Calculated properties

(110) beta-GaN surface, d_slab = 15.9 Å | PBE | IP: 5.63 eV; vs experiment: GaN (P63mc): ionisation energy = 7.5 eV (p-type; sum of electron affinity and band gap)
2H-WS2 (#194), atomically thin sheet, layer count 2 | LDA | IP: 5.50 eV; vs experiment: WS2 (R3m): ionisation energy = 5.74 eV (film, 1 layer)
(11-20) Hg2CdSeTe2 surface (#156), d_slab = 9.2 Å | HSE06 | IP: 5.62 eV
HfOS (P213), (001) surface, 8.4 Å film | PBEsol | IP: 5.12 eV
TlF-I (P4/nmm), sheet, 1 layer | rev-vdW-DF2 | IP: 5.93 eV
chromium chloride CrCl3, atomically thin sheet | RPBE | IP: 6.67 eV
(100) SiHfO4 surface (#125), d_slab = 7.5 Å | r2SCAN | IP: 7.86 eV
(110) B1 PbS surface, d_slab = 4.2 Å | PBEsol | IP: 4.89 eV; vs experiment: PbS (Fm-3m): ionisation energy = 5 eV (photoemission threshold)
(100) ZnBaPF surface (#129), d_slab = 6.3 Å | vdW-DF2 | IP: 3.67 eV
(110) Ca3BN3 surface (#123), d_slab = 5.0 Å | HSE06@PBE | IP: 3.60 eV
(0001) beta-Si3N4 surface (#176), d_slab = 5.9 Å | PBE | IP: 6.16 eV
Sn3S2Se4 (#12), atomically thin sheet, layer count 2 | r2SCAN+D3(BJ) | IP: 6.51 eV